First-principles data

At the PBE+U level, Sr₃Ti₂CrO₉ in Cmmm, no. 65 shows a ΔE_f of -3.23 eV atom⁻¹. According to LDA, GaBNP in P6̄m2, no. 187 has a theoretical energy band gap of 0.76 eV. According to SevenNet-0 (machine-learned potential), Ge₄S₅Se₃ in Cm, no. 8 has a cell volume per atom of 21.7 A^3/atom. At the SCAN level, LaLuO₃ in P3m1, no. 156 shows an electron effective mass m* of 1.10 m₀. At the rigid-ion Morse (force field) level, SnSiO₄ in P2₁/c, no. 14 (-2.4% (001) biaxial strain) shows a ΔE vs. the undeformed cell of 18.55 meV per atom and an avg. in-plane stress (+ = tension) of -12.83 GPa. According to PBEsol, Mg3Ag2S4 in P-43m has a ΔE_f of -0.88 eV atom⁻¹. At the PBEsol level, Cs₂ReCl₆ in Fm3̄m, no. 225 shows a magnetic moment per atom of 0.33 μ_B/atom. At the Buckingham (force field) level, rutile TiO₂ in P4₂/mnm, no. 136 (uniaxial [001] strain of +1.2%) shows a ΔE vs. the undeformed cell of 1.641 meV per atom and an axial stress under uniaxial loading (tensile positive) of 4.306 GPa. At the r²SCAN+D3(BJ) level, Mo₃ReS₄Te₄ in Pm, no. 6 (at 1 GPa) shows a lattice constant a of 5.936 Å, a lattice constant b of 3.277 Å, a unit-cell edge length c of 12.88 Å, a density of 7.383 g/cm³, a mean NN distance of 2.515 Å and a distance from sulfur to the closest atom in its first coordination shell of 2.389 Å. At the HSE06@PBE level, InGaAl₂O₆ in Cm, no. 8 shows a theoretical energy band gap of 4.59 eV. According to HSE06, AlInN₂ in P3m1, no. 156 has a theoretical energy band gap of 1.98 eV. In experiments on Al0.5In0.5N (alloy, wurtzite, P63mc), the optical gap is 2.56 eV (film, sputtered on sapphire, degenerate n-type 10^20-10^21 cm-3, Burstein-Moss shifted). According to PBE, rutile HfO₂ (remark: doubtful: it includes the strain energy of another functional's geometry) has a ΔE_f of -3.51 eV atom⁻¹. Experiment gives HfO2 (phase not stated) a formation enthalpy of -1113 kJ/mol, or -3.845 eV/atom (298 K). According to PBEsol, Ga3SbAs2 in P3m1 has a cell volume per atom of 24.7 A^3/atom. According to r²SCAN, HfSi3O8 in C222 has a frequency of the lowest Γ-point optical mode (negative values denote imaginary frequencies) of 115.9 cm^-1, an average ε_∞ of 3.402 and an orientationally averaged refractive index in the long-wavelength limit of 1.845. According to MACE-MPA-0 (machine-learned potential), LiAuSb in P4/nmm, no. 129 has a ΔE_f of -0.22 eV atom⁻¹. According to HSE03, a free-standing 2D crystal of SnSSe (remark: doubtful) has an IP of 6.72 eV. At the PBE level, Sc₃InAlN₅ in I4mm, no. 107 (+3% (110) biaxial strain) shows a theoretical smallest direct gap of 0.354 eV. At the PBEsol level, Mg₃ZnO₄ in P6̄m2, no. 187 shows a cell volume per atom of 11.1 A^3/atom. At the SevenNet-l3i5 (machine-learned potential) level, Ni₂AuIn₃ in Cccm, no. 66 shows a cell volume per atom of 19.5 A^3/atom. At the PBE level, Pd2Si in P63/mmc (at 10 GPa) shows a cell volume per atom of 13.7 A^3/atom. In experiments on Pd2Si (P-62m) at ambient pressure, the volume is 13.94 Å³/atom (diffraction). According to LAK, FeBiI in Pmn2₁, no. 31 has a magnetic moment per atom of 0.66 μ_B/atom. At the PET-OMat-S (machine-learned potential) level, Cu3Au-type MnPt₃ shows a cell volume per atom of 15.1 A^3/atom. Experimentally, it has a volume of 14.83 Å³/atom (diffraction). According to LDA+U, Li2Co3F8 in R-3m (at 2 GPa) has a largest local spin magnetic moment μ_spin of 2.696 μ_B. At the rev-vdW-DF2 level, GeF₂ in Pnma, no. 62 (uniaxial [010] strain of +1.5%) shows an electron effective mass m* of 1.02 m₀. According to PBEsol, AuCuAl4 in Cccm has a lattice constant a of 5.035 Å, a lattice constant b of 8.745 Å, a unit-cell edge length c of 8.628 Å, a density of 6.443 g/cm³, a mean NN distance of 2.587 Å and a distance from copper to the closest atom in its first coordination shell of 2.517 Å. At the GFN1-xTB (tight binding) level, wurtzite GaN in P6₃mc, no. 186 (at 2.5 GPa) shows a cell volume per atom of 12.6 A^3/atom. When GaN (P63mc) at ambient pressure is measured, the volume is 11.52 Å³/atom (diffraction). According to PBEsol, RbTlO in P4/nmm, no. 129 has a theoretical smallest direct gap of 1.019 eV. According to vdW-DF-cx, HfVN₂ in P6̄m2, no. 187 has a density of electronic states g(E) within roughly 0.2 eV on either side of the Fermi level of 0.460 states/eV per atom and a mean magnitude of the group velocity on the Fermi surface of 3.205 10⁵ m/s. According to RPBE, YGaAl₂O₆ in Cm, no. 8 has an electron effective mass m* of 0.38 m₀. At the GLLB-SC level, vacancy-ordered double perovskite Rb₂TeCl₆ (-1.2% (001) biaxial strain) shows an electron effective mass m* of 0.77 m₀. At the RPBE level, ZrO2 in P42/nmc (+2.4% uniaxial strain along [001], other dimensions held) shows a frequency of the lowest Γ-point optical mode (negative values denote imaginary frequencies) of 48.34 cm^-1. At the PBE+D3(BJ) level, WTiSe₄ in P6̄m2, no. 187 shows a density of 7.442 g/cm³, a mean NN distance of 2.542 Å, a lattice constant a of 3.352 Å, a unit-cell edge length c of 12.56 Å and a mean bond length between the Ti site and its 6 nearest neighbours of 2.537 Å.